According to revM06, CdK4Cl6 in R-3c, no. 167 (+1.5% biaxial strain in the (0001) plane) has a theoretical band gap of 6.9 eV.

According to PBEsol, Co3Al2 in P4/mmm (+1% biaxial strain in the (001) plane) has a lattice constant a of 2.828 Å, a lattice constant c of 13.99 Å, a density of 6.849 g/cm³, a mean distance to the nearest neighbour of 2.435 Å, a shortest distance from Al to its first shell of neighbours of 2.444 Å and a longest distance from Al to its first shell of neighbours of 2.452 Å.

At the PET-OMAD-S (machine-learned potential) level, Ga3Al2P4As in R3m, no. 160 shows a shear modulus (Hill average) of 42.58 GPa, a Young's modulus (Hill average) of 107.8 GPa, an elastic constant C11 of 141.8 GPa, an elastic constant C12 of 48.42 GPa, an elastic constant C13 of 39.47 GPa and an elastic constant C33 of 151.8 GPa.

At the r2SCAN level, Rh2LaO6 in P-31m, no. 162 (+1.2% biaxial strain in the (10-10) plane) shows a magnetic moment of 0.3 μB per atom.

According to SCAN+rVV10, Cr2Cu2Ba2TeS5 in Pm, no. 6 (remark: doubtful: it includes the strain energy of another functional's geometry) has a formation energy of -1.2 eV per atom.

Measurements on TaMoN (P4/nmm) at ambient pressure find a volume of 12.34 Å³/atom (diffraction). At the PET-OMat-S (machine-learned potential) level, TaMoN in P4/nmm (at 6 GPa) shows a volume of 12 Å³ per atom.

At the PBEsol level, NiPtCoFe in P2/m, no. 10 (+1% biaxial strain in the (100) plane) shows a volume of 12 Å³ per atom.

At the LDA level, AgH2OCl in Pmma, no. 51 (+2% biaxial strain in the (001) plane) shows an electron effective mass of 0.36 electron masses.

According to r2SCAN, Ge3SnSe2Te2 in P4mm, no. 99 (+1.6% uniaxial strain along [110], other dimensions held) has an energy relative to the unstrained cell of 2.579 meV/atom and a uniaxial stress, positive in tension of 2.011 GPa.

According to optB88-vdW, InNiTlF6 in P312, no. 149 (on the lattice of TlNiGaF6) has a largest spin moment on one atom of 1.660 μB.

According to PBEsol, scheelite-type YVO4 in I41/a has a hole mass (harmonic mean over directions) of 2.083 m_e.

According to PET-OMAD-S (machine-learned potential), Ti4PAsSb2 in P2/m (remark: without LO-TO splitting) has a highest zone-center phonon of 415 cm⁻¹.

At the DD-r2SCANH level, KAs4N3O6 in P6/mmm, no. 191 shows a theoretical band gap of 5.5 eV.

At the PBEsol level, Sn3Pd7 in C2/m, no. 12 (+2% biaxial strain in the (001) plane) shows a density of states within about 0.2 eV of the Fermi level of 0.434 states/eV per atom, an energy relative to the unstrained cell of 8.928 meV/atom and a mean in-plane stress, positive in tension of 3.790 GPa.

At the r2SCAN level, Ti2RuC in P63/mmc shows a volume of 13 Å³ per atom.

At the PET-OMat-S (machine-learned potential) level, InV2Hf in P4/mmm, no. 123 (remark: not the ground state) shows a bulk modulus of 108 GPa.

At the r2SCAN+D4 level, C6FI2N3O6 in C2, no. 5 shows a theoretical band gap of 2.2 eV.

According to SCAN, CsMoSO6 in P312 has a magnetic moment of 0.1 μB per atom.

According to HSE06, HfCaN2O8 in P-3, no. 147 has a volume of 11 Å³ per atom.

According to PBEsol, Ga4InPSb4 in I-4, no. 82 has a lowest optical phonon at the zone centre (negative if imaginary) of 60.54 cm⁻¹.

According to r2SCAN, SrYFe2O5 in P4/mmm has a volume of 12 Å³ per atom.

According to PBEsol, CdLiKO2 in C2/m, no. 12 has a formation energy of -1.4 eV per atom.

At the WC level, FeB4 in Pnnm, no. 58 shows a density of states within about 0.2 eV of the Fermi level of 0.377 states/eV per atom.

At the PBEsol level, VCu in P4/mmm shows a bulk modulus of 188 GPa.

At the r2SCAN level, Pt4TaLa2Si3 in P-4m2, no. 115 (on the lattice of Ca2TaPt4Si3) shows an elastic constant C33 of 257.4 GPa, an elastic constant C44 of 84.87 GPa, a Poisson's ratio (Hill average) of 0.369, a longitudinal speed of sound in a polycrystal of 4.684 km/s, a transverse speed of sound in a polycrystal of 2.131 km/s and an elastic Debye temperature of 272.9 K.

According to PET-OMat-S (machine-learned potential), Tl2MgSe4 in P-42m, no. 111 has an elastic constant C44 of 18.13 GPa, a Poisson's ratio (Hill average) of 0.278, a longitudinal speed of sound in a polycrystal of 2.646 km/s, a transverse speed of sound in a polycrystal of 1.468 km/s and an elastic Debye temperature of 155.3 K.

At the r2SCAN level, AuPd2Ta in I4/mmm, no. 139 (on the lattice of TaPd2Cu) shows a density of states within about 0.2 eV of the Fermi level of 0.532 states/eV per atom, a mean Fermi velocity of 3.927 10⁵ m/s, a shear modulus (Hill average) of 111.3 GPa, a Young's modulus (Hill average) of 300.4 GPa, an elastic constant C11 of 413.2 GPa and an elastic constant C12 of 303.6 GPa.

According to PBEsol, SnAu2Ag5Sb in Imm2, no. 44 (on the lattice of In5Au2SnSb) has a theoretical band gap of 0.0 eV.

At the LDA level, Mg5Hg3S7Se in P3m1, no. 156 shows a theoretical band gap of 0.6 eV.

At the AM05 level, Co2Ir3 in Cmmm, no. 65 shows a density of states within about 0.2 eV of the Fermi level of 1.184 states/eV per atom, a spin polarisation near the Fermi level of -3.91 % and a largest spin moment on one atom of 1.515 μB.

At the r2SCAN level, Nb3TiC4 in Pmm2, no. 25 (on the lattice of TiNb3B4) shows a mean distance to the nearest neighbour of 2.078 Å and a mean distance from the C site to its 2 nearest neighbours of 2.175 Å.

As measured, MgGeO3 (R-3) has a highest zone-centre phonon of 722 cm⁻¹ (powder, Raman and infrared spectroscopy). At the PBEsol level, MgGeO3 in R32 (remark: without LO-TO splitting) shows a highest zone-center phonon of 705 cm⁻¹.